Calculated properties

At the r2SCAN level, CaMnF<sub>6</sub> [R-3] shows an atomic volume of 13.6 Å3/atom.
At the mBJ level, naquite (FeSi) (biaxial ε<sub>∥</sub> = -4.5%, (110) plane) shows a calculated min. direct gap of 0.265 eV. When unstrained FeSi (cubic FeSi (B20), P213) is measured, the smallest direct gap is 0.07 eV (single crystal, 7 K, spectroscopic ellipsometry).
According to PBEsol, RhCo<sub>3</sub>Ni<sub>2</sub> [Amm2] (biaxial ε<sub>∥</sub> = -2.4%, (001) plane) has a DOS near E<sub>F</sub> (about ±0.2 eV) of 0.935 states/eV per atom, a spin polarization P close to the Fermi level of -52.93 %, a largest single-site spin moment (m<sub>max</sub>) of 1.756 μB, an energy relative to the unstrained structure of 17.91 meV per atom and a mean biaxial stress (tension positive) of -10.95 GPa.
At the optB88-vdW level, IrCuAl2 [Cmme] shows a DOS near E<sub>F</sub> (about ±0.2 eV) of 0.085 states/eV per atom.
At the PET-OMat-S (machine-learned potential) level, Ce<sub>2</sub>Pt<sub>4</sub>ZnPb<sub>3</sub> [P-4m2] shows a formation energy from the elements of -0.44 eV/atom.
According to rMS-RPBEl, Ca<sub>2</sub>HfMoO<sub>6</sub> [Fm-3m] has an atomic volume of 13.1 Å3/atom.
According to PBEsol, AgCo<sub>4</sub>Ni<sub>3</sub> [P3m1] (biaxial ε<sub>∥</sub> = -2.25%, (0001) plane) has a magnetic moment of 1.03 μB/atom.
According to LDA, beta-ZrNBr has an atomic volume of 17.9 Å3/atom. As measured, ZrNBr (Pmmn) has a volume of 21.37 Å³/atom (diffraction).
According to BLYP, BaScCuS<sub>3</sub> [Cmcm] has a calculated min. direct gap of 1.075 eV. In experiments on it, the band gap is 2.06 eV (powder, diffuse reflection spectroscopy).
According to r2SCAN, rock-salt GaP [Fm-3m] has a bulk modulus of 99 GPa. Measurements on GaP (F-43m) find a bulk modulus of 88 GPa (293 K).
At the r2SCAN level, TbPtP [F-43m] shows a largest single-site spin moment (m<sub>max</sub>) of 5.882 μB and a Poisson's ratio (Voigt–Reuss–Hill average) of 0.472.
According to r2SCAN, Sc<sub>3</sub>SiCP<sub>2</sub>N [Pm] has a DOS near E<sub>F</sub> (about ±0.2 eV) of 0.043 states/eV per atom.